DFT results

r2SCAN+rVV10 run on Ag2SnSe2S (Cmc21) finished: V/N = 26 Å³/atom
r²SCAN run on hexagonal YGaO3 (P63cm) finished: V/N = 12 Å³/atom
r²SCAN run on FeRh2Cd (No. 225) finished: V/N = 15 Å³/atom
r²SCAN run on Li4ScF7 (No. 2) finished: V/N = 12 Å³/atom
r²SCAN run on LiCu2Sn (No. 194) finished: V/N = 15 Å³/atom
r2SCAN+U run on KMnPO4 (P-1) finished: V/N = 15 Å³/atom
r²SCAN run on KCoN (No. 14) finished: V/N = 18 Å³/atom
r²SCAN run on Y6Ir5 (No. 71) finished: V/N = 22 Å³/atom
r²SCAN run on HfV2B2 (I4/mmm) finished: V/N = 11 Å³/atom
r²SCAN run on Mg3Nb6O11 (No. 164) finished: V/N = 12 Å³/atom [expt.: volume = 11.80 Å³/atom (diffraction)]
r²SCAN run on Mg3HfNi8 (R3m) finished: V/N = 13 Å³/atom
r²SCAN run on MnFeGa2 (No. 123) finished: V/N = 13 Å³/atom